tetragonal RbSrBr2I [P4/mmm, No. 123] was studied in PBE+D3(BJ), where its elastic constant C33 equals 39.23 GPa and its elastic constant C44 equals 3.72 GPa.
Within MEAM (force field), hexagonal close-packed Ir (biaxially strained by -2% in the (0001) plane) is found to have a volume of 13.7 Å³ per atom. Experimentally, unstrained Ir (Fm-3m) has a volume of 14.15 Å³/atom (diffraction).
orthorhombic CoNiGe2 [Pmn2_1, No. 31] (biaxially strained by +2% in the (001) plane) was studied in PBE, where its longest distance from Ni to its first shell of neighbours equals 2.849 Å and its strain normal to the (001) plane equals -2.125 %.
Within PBE, 24R-ZnS (biaxially strained by -1.5% in the (11-20) plane) is found to have a lattice constant c of 74.39 Å, a density of 4.080 g/cm³, a mean distance to the nearest neighbour of 2.339 Å, a shortest distance from S to its first shell of neighbours of 2.338 Å, a longest distance from S to its first shell of neighbours of 2.351 Å and a strain normal to the (11-20) plane of 1.232 %. When unstrained ZnS (21R, R3m) is measured, a = 3.82, c = 65.52 Å. When unstrained ZnS (β, hexagonal 6mm, P63mc) is measured, the density is 4.1 g/cm³ (single crystal).
Within PBEsol, orthorhombic SnGeSi2O8 [Imm2, No. 44] (biaxially strained by +1.2% in the (100) plane) is found to have a volume of 9.6 Å³ per atom.
Within PBEsol, Pb6S5Se [P-6m2] is found to have a computed smallest direct gap of 1.175 eV.
h-BN [P63/mmc] (+1.8% shear strain between [1-100] and [11-20]) was studied in HSE06@PBE, where its computed band gap equals 4.82 eV. When unstrained BN (P63/mmc) is measured, the optical gap is 5.96 eV (deep-UV photoluminescence).
Within PBEsol, tetragonal BaSrHf2O6 [P4/mmm, No. 123] (lattice parameters set to BaSrTi2O6 values) is found to have a computed band gap of 3.73 eV.